r2SCAN+D4 predicts that matlockite-type BaFCl (P4/nmm) (+3.6% shear strain between [001] and [110]) (remark: without LO-TO splitting) has a highest zone-center phonon of 288 cm⁻¹.
PBEsol predicts that NaBiW2O8 (I-4) has a calculated band gap of 2.99 eV. Experimentally, NaBiW2O8 (alloy, I41/a) has a band gap of 3.6 eV (10 K, optical transmission).
PBEsol predicts that the Ta-W compound Ta2W (P4/nmm) (remark: without LO-TO splitting) has a highest zone-center phonon of 196 cm⁻¹.
TASK predicts that CNH6F (R3m) (biaxial ε_∥ = +1%, (0001) plane) has a calculated band gap of 9.05 eV.
PBEsol gives InRbGeBr6 (P312) a calculated band gap of 2.07 eV.
LDA gives CdBe3S3Se (R3m) a hole mass (harmonic mean over directions) of 0.451 m_e.
r2SCAN gives Mg2Pb3S3Se2 (R3m) an electron effective mass of 0.31 electron masses.
r2SCAN+rVV10 gives Mo4Pt3Cu (Cmm2) a calculated band gap of 0.00 eV.
rMS-RPBEl gives iridium aluminum oxide (IrAlO4) (I41md) a density of states within about 0.4 eV of the Fermi level of 0.319 states/eV per atom.
HISS+SOC gives GeSb2Se4 (R-3m) (under 1 GPa pressure) a calculated band gap of 0.30 eV.
PET-MAD-S 1.6 (machine-learned potential) gives the V-Ru-In compound V2Ru3In (P4/mmm) a volume of 14.6 Å³ per atom.
PET-OMAD-S (machine-learned potential) predicts that B20 nickel monosilicide (P213) (remark: without LO-TO splitting) has a highest zone-center phonon of 380 cm⁻¹. When NiSi (Pnma) is measured, the highest zone-centre phonon is 398 cm⁻¹ (film, Raman scattering at room temperature).
DD-RSH-CAM predicts that PdRb2AsP (P21/m) (biaxial ε_∥ = +1.2%, (001) plane) has a calculated smallest direct gap of 2.344 eV.
PBE0 predicts that vanadium tin oxide (VSnO4) (Cmmm) has a largest spin moment on one atom of 0.874 μB.
AM05 gives the Mn-Pt compound MnPt5 (Cmmm) a magnetic moment of 0.76 μB per atom.
OFR2 predicts that AgCuIn2Te4 (I-4) (at 3 GPa) has a calculated band gap of 0.43 eV.